Compound, Symmetry, Case, lab value, Theory, Remark, Result
Hf6IrSb2, P31m, "In_Sb, 1 out of 6", -, TM, doubtful: it includes the strain energy of another functional's geometry, substitution energy 1.43 eV
zinc-blende CdSe, F-43m, -, CdSe (P63mc): volume = 28.05 Å³/atom (diffraction), Stillinger-Weber (force field), -, volume 27.7 Å³/atom
3R-AgInO2, -, "Y_In, 1 out of 7", -, PBEsol, -, substitution energy -4.63 eV
MnPtSe4, P2/m, -, -, r2SCAN+rVV10, -, volume 21.2 Å³/atom
Ni3GeSi2, P2_1/m, -, -, r2SCAN, -, density of states within about 0.4 eV of the Fermi level 0.296 states/eV per atom
Mg2Ir3Zn3, Amm2, "neutral N_i, 24-atom supercell, elemental reference states", -, r2SCAN, -, formation energy 0.72 eV
CaLa2ZrO6(11-20) slab, R-3, 8.9 Å thick film, -, LDA, -, ionization potential 5.60 eV
ordered Sn0.375Ge0.625, P-43m, "C_Sn, 16.7% C doping", -, r2SCAN, -, lattice constant a 5.846 Å; mean distance from the doped site to its 4 nearest neighbours 2.189 Å; change in volume per atom -8.390 %
In3Se(10-10) slab, R-3m, 6.8 Å thick film, -, HSE06, -, density of states within about 0.2 eV of the Fermi level 0.272 states/eV per atom
Zr4Te5S3, Cm, -, -, HSE06+D3(BJ), -, density of states within about 0.4 eV of the Fermi level 0.144 states/eV per atom
Sr2Ca2Pt2Pd, R3m, -, -, PBEsol, -, longitudinal speed of sound in a polycrystal 3.373 km/s; transverse speed of sound in a polycrystal 1.754 km/s; elastic Debye temperature 199.1 K
Ti4Ge2AlPb, P2/m, -, -, r2SCAN, doubtful, lattice constant c 7.404 Å
Co3Si, P6_3/mmc, "Pd_Si, 1 out of 6", -, r2SCAN+rVV10, -, spin polarisation near the Fermi level -61.83 %; largest spin moment on one atom 1.690 μB
Cu2SnSiF12, P-1, -, -, PBEsol+DMFT, -, largest lasting moment of a d shell in the paramagnet 0.970 μB; largest instantaneous moment of a d shell 0.987 μB
InSn, P-6m2, "Pb_In, 1 out of 18", -, r2SCAN, doubtful, density of states within about 0.4 eV of the Fermi level 0.464 states/eV per atom
Bi2SeSCl2, Pmc21, -, -, rev-vdW-DF2, -, electron effective mass 0.40 m_e